BaNiIn [No. 187]
functional: HSEsol
calculated bandgap: 0.00 eV

In<sub>4</sub>GaAl<sub>3</sub>P<sub>8</sub> [No. 115]
functional: BLYP
average volume per atom: 24.6 Å3/atom

Zr<sub>8</sub>AgAuIn<sub>2</sub> [No. 12], (001) biaxial strain, ε = +3%
functional: r2SCAN
lowest zone-centre optic mode frequency (negative when imaginary): 55.74 cm⁻¹

TlAlNP [Pmc21]
functional: PBEsol
bulk elastic modulus: 95 GPa

Ca<sub>3</sub>AgIn<sub>2</sub> [No. 123]
functional: PBEsol
remark: doubtful
D(E) averaged from about 0.2 eV below to about 0.2 eV above E<sub>F</sub>: 0.503 states/eV per atom

Ba4Po3S [Pm-3m]
functional: r²SCAN+D3(BJ)-ATM
average volume per atom: 43.0 Å3/atom

Hg<sub>2</sub>SiSe<sub>3</sub>S [No. 1]
functional: PBEsol
average volume per atom: 24.8 Å3/atom

Pb2ZnI6 [P-31m], on the lattice of Pb2CdI6
functional: DSH
calculated direct gap E<sub>g</sub>,dir: 3.703 eV

Na<sub>2</sub>CdS<sub>2</sub> [No. 156]
functional: r2SCAN
directional harmonic mean hole mass ⟨1/m<sub>h</sub>*⟩⁻¹: 0.547 mₑ

Ta<sub>3</sub>MoO<sub>6</sub> [No. 146]
functional: PBEsol
remark: without LO-TO splitting
highest optical phonon frequency at Γ: 607 cm⁻¹

AlN [F-43m], -1.5% biaxial strain in the (001) plane
functional: PBEsol
remark: without LO-TO splitting
highest optical phonon frequency at Γ: 675 cm⁻¹
expt.: AlN (F-43m): highest zone-centre phonon 646 cm⁻¹ (film, infrared spectroscopic ellipsometry)

hcp Ru [P63/mmc], +3% uniaxial strain along [0001]
functional: PBEsol
D(E) averaged from about 0.2 eV below to about 0.2 eV above E<sub>F</sub>: 0.818 states/eV per atom
mean Fermi velocity ⟨v<sub>F</sub>⟩: 6.477 10⁵ m/s
uniaxial tensile stress (negative in compression): 18.02 GPa

RbMgCuSe<sub>2</sub> [No. 67]
functional: HSE06
remark: doubtful: it includes the strain energy of another functional's geometry
formation energy: -1.09 eV per atom

MgCd3S3Se [P3m1], at 2 GPa
functional: PET-MAD-S 1.6 (machine-learned potential)
remark: without LO-TO splitting
highest optical phonon frequency at Γ: 334 cm⁻¹

TaZr<sub>2</sub>CN<sub>2</sub> [No. 107]
functional: PET-OMAD-S (machine-learned potential)
remark: without LO-TO splitting
highest optical phonon frequency at Γ: 626 cm⁻¹

Mg<sub>2</sub>Pb<sub>2</sub>SnS<sub>5</sub> [No. 160]
functional: PBEsol
formation energy: -0.86 eV per atom

Rh<sub>5</sub>Ni [No. 123]
functional: MACE-MPA-0 (machine-learned potential)
bulk elastic modulus: 269 GPa

TiRhAg<sub>2</sub> [No. 139]
functional: r2SCAN
average volume per atom: 15.6 Å3/atom

BaCuZnGa [No. 160]
functional: PBEsol
bulk elastic modulus: 50 GPa

MgYZr<sub>2</sub>C [No. 123]
functional: PET-OMAD-S (machine-learned potential)
remark: without LO-TO splitting
highest optical phonon frequency at Γ: 497 cm⁻¹

Sr<sub>3</sub>MgN [No. 221]
functional: r²SCAN+D3(BJ)
average volume per atom: 30.4 Å3/atom

Cd2Pb2S3Se [Pmm2]
functional: PBEsol
directional harmonic mean hole mass ⟨1/m<sub>h</sub>*⟩⁻¹: 0.744 mₑ

MoPt<sub>5</sub> [No. 10]
functional: PBEsol
D(E) averaged from about 0.4 eV below to about 0.4 eV above E<sub>F</sub>: 1.046 states/eV per atom
highest Γ-point phonon frequency of the simulation cell: 199.3 cm⁻¹

NbMo<sub>3</sub> [No. 123]
functional: PET-OMAD-S (machine-learned potential)
average volume per atom: 15.8 Å3/atom

Li4OBr2 [I4/mmm]
functional: r2SCAN
remark: without LO-TO splitting
highest optical phonon frequency at Γ: 524 cm⁻¹

IrCo4 [R-3m]
functional: PET-OMat-S (machine-learned potential)
remark: without LO-TO splitting
highest optical phonon frequency at Γ: 262 cm⁻¹

Sc<sub>2</sub>CoAg [No. 123], at 6 GPa
functional: MS-PBEl
D(E) averaged from about 0.2 eV below to about 0.2 eV above E<sub>F</sub>: 0.567 states/eV per atom
mean Fermi velocity ⟨v<sub>F</sub>⟩: 5.108 10⁵ m/s
spin polarization near E<sub>F</sub>: 16.79 %
highest spin magnetic moment among all atomic sites: 1.251 μB

Sr<sub>2</sub>MgAlIn<sub>2</sub> [No. 8]
functional: PBEsol
lowest zone-centre optic mode frequency (negative when imaginary): 65.04 cm⁻¹

HfZr<sub>2</sub>Ru<sub>3</sub> [No. 123]
functional: PBEsol
D(E) averaged from about 0.2 eV below to about 0.2 eV above E<sub>F</sub>: 0.288 states/eV per atom
Voigt–Reuss–Hill shear modulus: 90.69 GPa
Young's modulus (Voigt–Reuss–Hill average): 236.8 GPa
second-order elastic constant C<sub>11</sub>: 368.8 GPa
second-order elastic constant C<sub>12</sub>: 117.1 GPa
second-order elastic constant C<sub>13</sub>: 121.7 GPa

Lu<sub>2</sub>Sc<sub>2</sub>N<sub>2</sub>O<sub>3</sub> [No. 8]
functional: r2SCAN
average volume per atom: 13.5 Å3/atom

HfTe<sub>2</sub> [No. 186], (0001) biaxial strain, ε = +1%
functional: rev-vdW-DF2
D(E) averaged from about 0.2 eV below to about 0.2 eV above E<sub>F</sub>: 0.291 states/eV per atom
strain energy per atom: 1.203 meV atom⁻¹
average in-plane stress (tensile positive): 0.762 GPa

H2ScBr5 [P1]
functional: MGGAC
remark: doubtful
conduction-band effective mass: 1.89 mₑ